Crystal; Symmetry; Case; Method; Remark; Result; measured
As2 Cd1 Hf1 O8; I-4m2; germanium replacing arsenic (site 1 of 2), 1 in 6; GGA-PBE; -; "total spin moment m_s of the cell 1 μB; largest single-site spin moment (m_max) 0.134 μB"; -
Al4 O8 Si1(001) slab; C2/m; 14.8 Å film; RPBE; -; computed smallest valence-to-conduction band gap at the same k-point 2.699 eV; bulk Al4 O8 Si1 (mullite, Pbam): band gap = 7.7 eV (single crystal, 2:1-mullite)
AlB2-type YB2; -; -; GGA-PBEsol; -; average DOS within approximately ±0.4 eV of the Fermi level 0.344 states/eV per atom; -
As3 Ga5 P2; Cm; neutral arsenic monovacancy (site 2 of 3), 30-atom cell; DFT-LDA; doubtful; "total spin moment m_s of the cell 0.000 μB; largest single-site spin moment (m_max) 0.000 μB"; -
As1 P1(11-20) slab; R3m; 12.7 Å film; GGA-PBEsol; doubtful: the gap is so narrow that the bands may be crossed or inverted; computed energy gap 0.09 eV; bulk P0.5As0.5 (alloy, Cmce): band gap = 0.26 eV (absorption edge from polarised infrared reflection)
W3O8; Cmmm; -; GGA-PBE; -; formation energy -2.06 eV/atom; W3O8 (monoclinic): formation enthalpy = -2274 kJ/mol (298 K)
GdCuAs2; P4/nmm; (100) surface, 3.9 Å film; GGA-PBE; -; WF 4.30 eV; -
OI-HfO2(001) slab; -; 10.1 Å film; HSE06@PBE; -; computed energy gap 5.07 eV; bulk HfO2 (phase not stated): band gap = 5.8 eV (approximate value)